DFT results

## MnCoSb (space group I-4m2)
DFT (PBEsol) results
remark: not the ground state
formation energy: -0.02 eV per atom

## fluorite-type CoSi2, under biaxial strain of -1% in the (001) plane
DFT (PBEsol) results
density of states within about 0.2 eV of the Fermi level: 0.338 states/eV per atom
mean Fermi velocity: 7.526 10⁵ m/s
energy relative to the unstrained cell: 1.780 meV/atom
mean in-plane stress, positive in tension: -2.286 GPa

## Co2AgCu2 (space group R-3m), +2.4% biaxial strain in the (0001) plane
PW91 results
magnetic moment: 0.68 μB per atom

## CaSi2 (space group P4_332), constrained to the SrSi2 lattice
hybrid DFT (HSE06) results
calculated band gap: 0.00 eV
experiment: unstrained CaSi2 (6-layer polytype, R-3m): band gap = 0 eV (metallic, no gap)

## Ag2ReCl6 (space group R-3)
HSEsol results
remark: not the ground state
calculated band gap: 2.26 eV

## CuPt-ordered GaInP2 (space group R3m), under biaxial strain of -1% in the (0001) plane
GFN1-xTB (tight binding) results
volume: 23.8 Å³ per atom

## MoWS2Se2 (space group P3m1), under biaxial strain of -1.5% in the (0001) plane
optB86b-vdW results
calculated smallest direct gap: 1.630 eV
experiment: MoWS2Se2 (alloy, P63/mmc): optical gap = 1.74 eV (nanostructure, UV-Vis absorbance)

## Ge3Si (space group Cm), under biaxial strain of +3% in the (001) plane
Tersoff (force field) results
volume: 22.9 Å³ per atom

## cubic perovskite AlLaO3, under biaxial strain of +1.5% in the (001) plane, other dimensions fixed
PET-OMAD-S (machine-learned potential) results
energy relative to the unstrained cell: 6.568 meV/atom
mean in-plane stress, positive in tension: 6.304 GPa

## SnNbS4, 2D form
RPBE results
density of states within about 0.2 eV of the Fermi level: 0.484 states/eV per atom

## Ti2ZrBa3O9 (space group P-3m1), [0001], [1-100] shear strain component = +4.5%
DFT (PBEsol) results
electron effective mass: 0.60 electron masses

## Sc2YLaO6 (space group Cm), under biaxial strain of +1% in the (001) plane
DFT-LDA results
remark: doubtful
hole mass (harmonic mean over directions): 1.701 m_e

## TaSiC2 (space group Pm)
PBE+SOC results
density of states within about 0.4 eV of the Fermi level: 0.278 states/eV per atom

## Ti2CSn MAX phase (space group P6_3/mmc), [11-20], [1-100] shear strain component = +2.25%
DFT (PBEsol) results
remark: doubtful: the k-mesh, or the interpolation on it, may be too coarse
density of states within about 0.2 eV of the Fermi level: 0.474 states/eV per atom

## PtPdGe (space group Pm), under biaxial strain of +0.8% in the (010) plane
PET-OMAD-S (machine-learned potential) results
volume: 14.9 Å³ per atom

## NaH (space group Fm-3m), -1.2% uniaxial strain along [001]
PBE+D3(BJ) results
calculated band gap: 3.88 eV

## Cr3GaB4 (space group Pmmm), +3.6% biaxial strain in the (001) plane
revTPSS results
density of states within about 0.2 eV of the Fermi level: 0.573 states/eV per atom
energy relative to the unstrained cell: 35.58 meV/atom
mean in-plane stress, positive in tension: 17.66 GPa

## δ′-NbN, uniaxial [0001] strain of +2.4%
PET-MAD-S 1.6 (machine-learned potential) results
lowest optical phonon at the zone centre (negative if imaginary): 175.8 cm⁻¹

## TiCo2Ni (space group P4/mmm)
DFT-LDA results
magnetic moment: 0.33 μB per atom

## Ga2TeSe (space group P-6m2), at 3 GPa
r²SCAN+D3(BJ) results
remark: without LO-TO splitting
highest zone-center phonon: 314 cm⁻¹

## MoSiC2 (space group P3m1)
DFT (PBEsol) results
remark: doubtful: it includes the strain energy of another functional's geometry
formation energy: 0.20 eV per atom

## Sn3Ge3N8 (space group Pm)
PET-MAD-S 1.6 (machine-learned potential) results
bulk modulus: 110 GPa

## ZnCdCaS3 (space group P3m1)
HSE06@PBE results
calculated smallest direct gap: 2.463 eV

## AuGa2 (space group Fm-3m)
DFT (PBE) results
density of states within about 0.2 eV of the Fermi level: 0.325 states/eV per atom
mean Fermi velocity: 11.32 10⁵ m/s

## Ba2ZrSnO6 (space group P4/mmm)
DFT (r2SCAN) results
volume: 14.5 Å³ per atom

## Ge3SiO8 (space group Cmmm), under biaxial strain of +1% in the (001) plane
DFT (PBE) results
hole mass (harmonic mean over directions): 1.376 m_e
energy relative to the unstrained cell: 1.835 meV/atom
mean in-plane stress, positive in tension: 3.370 GPa

## ZrHfS2Se2 (space group P3m1), under biaxial strain of +2.4% in the (0001) plane, other dimensions fixed
LDA+SOC results
hole mass (harmonic mean over directions): 0.450 m_e
energy relative to the unstrained cell: 12.35 meV/atom
mean in-plane stress, positive in tension: 3.526 GPa

## Zr2CrB2 (space group P4/mbm)
PET-OMat-S (machine-learned potential) results
remark: not the ground state
volume: 13.1 Å³ per atom

## Ti3YBa2O8 (space group P4/mmm)
DFT (PBE) results
volume: 13.1 Å³ per atom

## Mg2SSe (space group P3m1)
PET-MAD-S 1.6 (machine-learned potential) results
volume: 24.5 Å³ per atom

## PbGaCo3Mn3 (space group P4mm), constrained to the Mn3Co3GaGe lattice
optB86b-vdW results
magnetic moment: 1.14 μB per atom

## AlScSi2O7 (space group C2)
DFT-LDA results
hole mass (harmonic mean over directions): 2.557 m_e